Simulation summary

| crystal | symmetry | method | result | measured |
|---|---|---|---|---|
| GaO | Imm2 | r2SCAN | computed smallest direct band-gap energy Eg,dir 2.10 eV | - |
| monoclinic YLaNCl3 | No. 11 | HSE06 | computed smallest direct band-gap energy Eg,dir 3.61 eV; crystal density 3.93 g/cc; E_compound − E_competing phases 53 meV atom⁻¹ | - |
| monoclinic lithium chromium manganese antimonide (Li5CrMn3Sb4) | No. 8 | r2SCAN | computed smallest direct band-gap energy Eg,dir 0.53 eV | - |
| ilmenite-type ZnSiO3 | - | r²SCANh | computed smallest direct band-gap energy Eg,dir 6.02 eV; crystal density 5.29 g/cc; E_compound − E_competing phases 116 meV atom⁻¹ | density = 5.253 g/cm³ (ilmenite, X-ray density, powder X-ray diffraction) |
| rhombohedral cesium lanthanum bromide (Cs3LaBr6) | No. 146 | r²SCAN0 | computed smallest direct band-gap energy Eg,dir 6.77 eV; crystal density 3.49 g/cc; E_compound − E_competing phases 32 meV atom⁻¹ | - |
| orthorhombic rubidium thallium bromide (RbTl4Br5) | No. 71 | HSE06 | computed smallest direct band-gap energy Eg,dir 3.23 eV; bandgap calculated with spin–orbit coupling (SOC) 2.96 eV | - |
| rhombohedral Ga3O3N | No. 166 | r²SCANh | computed smallest direct band-gap energy Eg,dir 3.34 eV; crystal density 6.34 g/cc; E_compound − E_competing phases 51 meV atom⁻¹ | - |
| cubic NaHS | No. 198 | r2SCAN | computed smallest direct band-gap energy Eg,dir 3.78 eV | - |
| cubic SnBaO3 | - | r²SCANh | computed smallest direct band-gap energy Eg,dir 3.00 eV; bandgap calculated with spin–orbit coupling (SOC) 2.54 eV; crystal density 7.23 g/cc; E_compound − E_competing phases -38 meV atom⁻¹ | smallest direct gap = 3.57 eV (cubic perovskite, single crystal, 300 K, STEM-EELS), band gap = 2.95 eV (cubic perovskite, single crystal, optical transmission), density = 7.24 g/cm³ (cubic, 298 K) |
| CsCuF3 | C2/c | HSE06 | computed smallest direct band-gap energy Eg,dir 4.91 eV; crystal density 4.34 g/cc | - |
| rhombohedral Bi3LaO2Se4 | No. 160 | HSE06+D3 | computed smallest direct band-gap energy Eg,dir 1.26 eV; crystal density 7.95 g/cc | - |
| hexagonal sodium barium palladium hydride (NaBaPdH3) | No. 194 | r²SCANh | computed smallest direct band-gap energy Eg,dir 2.83 eV; crystal density 4.67 g/cc; E_compound − E_competing phases -9 meV atom⁻¹ | - |
| hexagonal thallium scandium sulfide (TlScS2) | No. 194 | HSE06 | computed smallest direct band-gap energy Eg,dir 2.64 eV | - |
| tetragonal cesium palladium bromide (Cs2PdBr4) | No. 123 | HSE06 | computed smallest direct band-gap energy Eg,dir 2.82 eV | - |
| tetragonal Ba2NF | No. 141 | HSE06 | computed smallest direct band-gap energy Eg,dir 1.21 eV | - |
| orthorhombic La2CN3I | No. 65 | HSE06 | computed smallest direct band-gap energy Eg,dir 3.12 eV | - |
| orthorhombic indium vanadium oxide (InVO3) | No. 59 | HSE06 | computed smallest direct band-gap energy Eg,dir 2.59 eV | - |
| monoclinic titanium chloride (TiCl3) | No. 12 | r²SCAN+U+rVV10 | computed smallest direct band-gap energy Eg,dir 1.56 eV | - |
| monoclinic C6O2Cl4 | No. 14 | r²SCAN+D4 | computed smallest direct band-gap energy Eg,dir 1.62 eV | - |
| tetragonal rubidium uranium oxide (Rb2U3O10) | No. 139 | r2SCAN | computed smallest direct band-gap energy Eg,dir 1.06 eV | - |
| orthorhombic ZnCs2SiS4 | No. 44 | HSE06 | computed smallest direct band-gap energy Eg,dir 4.46 eV | - |
| hexagonal Cs3BO3 | No. 194 | PBE | computed smallest direct band-gap energy Eg,dir 1.20 eV | - |
| orthorhombic potassium carbide (K2C2) | No. 62 | HSE06 | computed smallest direct band-gap energy Eg,dir 5.17 eV | - |
| triclinic Ge4P3H7 | No. 1 | HSE06 | computed smallest direct band-gap energy Eg,dir 1.39 eV | - |